{"formula": "CSe", "sg": "No. 62", "case": "at 1 GPa", "xc": "PET-OMat-S+D3(BJ) (machine-learned potential)", "remark": "doubtful: it relaxed to a cell whose proportions differ from the given one's by over 8%", "volume [Å³/atom]": 22.1}
{"formula": "ZnGa2Se4 (zinc selenogallate)", "sg": "No. 227", "case": "-3% uniaxial strain along [110]", "xc": "DFT (PBEsol)", "volume [Å³/atom]": 21.4}
{"formula": "NiAg4Al5", "sg": "P3m1", "xc": "EAM (force field)", "remark": "doubtful: it relaxed to a cell whose proportions differ from the given one's by over 8%; without LO-TO splitting", "highest zone-center phonon frequency [cm-1]": 291}
{"formula": "Rh5Pd3W", "sg": "No. 44", "xc": "optB88-vdW", "remark": "doubtful: it includes the strain energy of another functional's geometry", "formation energy [eV/atom]": -0.07}
{"formula": "MgRu3Ta8", "sg": "No. 123", "xc": "r2SCAN meta-GGA", "computed band gap [eV]": 0.00}
{"formula": "CsScS2", "sg": "R-3m", "xc": "r2SCAN meta-GGA", "hole mass (harmonic mean over directions) [m_e]": 0.540}
{"formula": "CrCu2Cs2Te4", "sg": "No. 12", "xc": "r²SCAN+rVV10", "remark": "doubtful: it includes the strain energy of another functional's geometry", "formation energy [eV/atom]": -0.64}
{"formula": "MnN (manganese mononitride)", "sg": "No. 139", "case": "-2% biaxial strain in the (100) plane", "xc": "r2SCAN meta-GGA", "net magnetic moment [μB/atom]": 0.00}
{"formula": "Nb2MoC", "sg": "No. 63", "xc": "DFT (PBEsol)", "density of states within about 0.2 eV of the Fermi level [states/eV per atom]": 0.699}
{"formula": "CuGaS2 (copper gallium disulfide)", "sg": "No. 216", "xc": "SevenNet-0 (machine-learned potential)", "volume [Å³/atom]": 19.5, "lab value": "CuGaS2 (I-42d): volume 18.72 Å³/atom (diffraction)"}
{"formula": "ZrTiNi2Si2", "sg": "P-4m2", "xc": "DFT (PBEsol)", "remark": "doubtful", "mean electronic relative permittivity": 21.49, "long-wavelength refractive index (mean over directions)": 4.636}
{"formula": "Sn2BaTe3", "sg": "No. 164", "xc": "HSE06 hybrid DFT", "computed band gap [eV]": 0.97}
{"formula": "GaHg2PtGd4", "sg": "No. 47", "case": "-1.5% uniaxial strain along [010]", "xc": "r2SCAN meta-GGA", "remark": "without LO-TO splitting", "highest zone-center phonon frequency [cm-1]": 147}
{"formula": "Ba4N2BrI", "sg": "No. 166", "xc": "MACE-MPA-0 (machine-learned potential)", "formation energy [eV/atom]": -1.19}
{"formula": "Hg3MgS2Se2", "sg": "No. 42", "xc": "r2SCAN meta-GGA", "formation energy [eV/atom]": -0.54}
{"formula": "Cu2ZnSnS4 (copper zinc tin sulfide)", "sg": "No. 40", "xc": "HSE06 hybrid DFT", "density of states within about 0.4 eV of the Fermi level [states/eV per atom]": 0.115}